First-principles data

(100) Sr2CuGe2O7 surface in P-421m, no. 113, 8.3 Å film
functional: SOGGA
largest local spin magnetic moment μ_spin: 0.513 Bohr magnetons

(010) CuZnGaSe3 surface in Cm, no. 8, 7.9 Å film
functional: DFT-PBEsol
ionisation energy: 5.16 eV

Y3Zn2Ga, film with its surfaces parallel to the (110) planes, about 8 Å thick, with Al for the outermost Ga
functional: HSEsol
calculated bandgap energy: 0.00 eV

V3Mo2Pd in P4/mmm, neutral Mo-on-V antisite (next to 8 Mo and 6 V), 24-atom cell, from the pure elements
functional: vdW-DF-cx
remark: doubtful: it includes the strain energy of another functional's geometry
formation energy: 0.21 eV

TaRhCo4 in F-43m, no. 216, substitutional hafnium impurity at the tantalum site (Hf(Ta)), 1 in 4
functional: DFT-r2SCAN
a-axis length: 6.678 Å
mean distance between the dopant and its 16 nearest neighbours: 2.825 Å
volumetric strain based on volume per atom: 0.885 %

TaPd5 in P2/m
functional: DFT-PBEsol
average DOS within approximately ±0.4 eV of the Fermi level: 0.538 states/eV per atom

Ca5ZnPb3 in P63/mcm, (10-10) surface, 8.1 Å film
functional: PET-OMAD-S (machine-learned potential)
surface energy γ: 0.68 J/m^2

BaSr8Ca4, film with its surfaces parallel to the (100) planes, about 7 Å thick (on the ordered crystal's own axes)
functional: HISS
vacuum work function: 2.64 eV

(001) MgZrSb surface in P4/nmm, no. 129, 14.7 Å film
functional: SOGGA
vacuum work function: 3.72 eV

(10-10) Nb2C surface in P-3m1, no. 164, 13.5 Å film
functional: DFT-r2SCAN
remark: doubtful: it includes the strain energy of another functional's geometry
surface energy γ: 3.24 J/m^2

ZrI2, two-dimensional (2D) nanosheet
functional: WC
electron affinity: 3.49 eV

(110) PbBiO2Cl surface in Cmcm, no. 63, 10.2 Å film
functional: HSEsol
calculated E_g (direct): 3.256 eV
experiment: PbBiO2Cl (Cmcm): optical gap 2.45 eV (at an unstated temperature, by diffuse reflectance, on a powder)

Mg2Ga2S5 in P-3m1, no. 164, two-dimensional (2D) nanosheet, 2 layers
functional: TASK
ionisation energy: 5.84 eV

ordered Cd1.5Hg2.5BeSTe4 in Pm, no. 6
functional: r²SCAN+SOC
remark: doubtful: it includes the strain energy of another functional's geometry
enthalpy of formation: -0.33 eV atom⁻¹

La3FeC3 in Cmcm, (110) surface, 13.4 Å film
functional: SOGGA
magnetic moment per atom: 0.09 μB per atom

ZrSn3S7Te in P3m1, no. 156, neutral tin vacancy (V(Sn)) (site 1 of 3), 36-atom cell, from the pure elements
functional: HSE06+D3(BJ)
remark: doubtful: it includes the strain energy of another functional's geometry
formation energy: 0.83 eV

CuSnBiSe3 in P21/m, no. 11, neutral bismuth vacancy (V(Bi)), 24-atom cell, from the pure elements
functional: PET-OMat-S (machine-learned potential)
formation energy: 1.14 eV

BiGaO3 in R-3, (11-20) surface, 7.8 Å film
functional: HISS
calculated bandgap energy: 4.61 eV

FeNiSe4 in C2/m, no. 12
functional: rMS-RPBEl
magnetic moment per atom: 0.22 μB per atom

(10-10) TaRu5 surface in P-62m, no. 189, 8.2 Å film
functional: DFT-r2SCAN
vacuum work function: 4.49 eV

delta-WN in P-6m2
functional: LAK
average DOS within approximately ±0.4 eV of the Fermi level: 0.519 states/eV per atom

Rh3CuAl4 in Pmmm, no. 47, neutral aluminum-on-rhodium antisite (Al(Rh)) (site 1 of 2), 32-atom cell, from the pure elements
functional: DFT (LDA)
remark: doubtful: it includes the strain energy of another functional's geometry
formation energy: 2.37 eV

Ni2AuCuSn4 in P-3m1, (10-10) surface, 3.5 Å film
functional: GAM
remark: doubtful: it includes the strain energy of another functional's geometry
surface energy γ: 0.57 J/m^2

ZrPdAs in P31m, no. 157, neutral palladium-on-zirconium antisite (Pd(Zr)), 27-atom cell
functional: HSEsol
average DOS within approximately ±0.4 eV of the Fermi level: 0.374 states/eV per atom